DFT results

- olivine dimagnesium silicate: SCAN formation energy -3.12 eV/atom; vs measured: formation enthalpy = -2174 kJ/mol (298 K)
- cristobalite-like boron orthophosphate: DFT-HSE06 εs 4.6
- NaVSi2O6 [C2/c]: vdW-DF3-opt2 spin moment of vanadium 1.48 μB
- triclinic Ag2 K1 S3 Sb1 [P-1]: DFT-PBEsol unit-cell edge length a 6.692 Å, lattice parameter b 9.313 Å, unit-cell edge length c 10.778 Å, interaxial angle alpha 90.75 °, β angle 92.86 °, γ 90.57 °
- orthorhombic As1 Na1 Se2 [Pbca]: DFT-HSE06 unit-cell edge length a 5.863 Å, lattice parameter b 24.845 Å, unit-cell edge length c 12.106 Å; vs measured: a = 5.83, b = 24.27, c = 11.82 Å (diffraction, on the paper's own axes)
- Fe2(SeO3)3 [P63/m]: LAK spin moment of iron 3.92 μB
- rock-salt rubidium bromide [Fm-3m]: BEEF-vdW compressional wave velocity vp 2.59 km s⁻¹, transverse sound velocity vt 1.45 km s⁻¹, Debye temperature 131 K; vs measured: longitudinal speed of sound = 2.587 km/s (NaCl structure, polycrystal, derived from elastic constants and density, VRH average), transverse speed of sound = 1.387 km/s (rock salt, single crystal, 295 K, Hill average of single-crystal constants, ultrasonic pulse), Debye temperature = 130 K (298 K, from elastic constants)
- cubic praseodymium dihydride [Fm-3m]: vdW-DF2 formation energy -0.67 eV/atom; vs measured: formation enthalpy = -200 kJ/mol, or -0.691 eV/atom (single crystal, 298 K)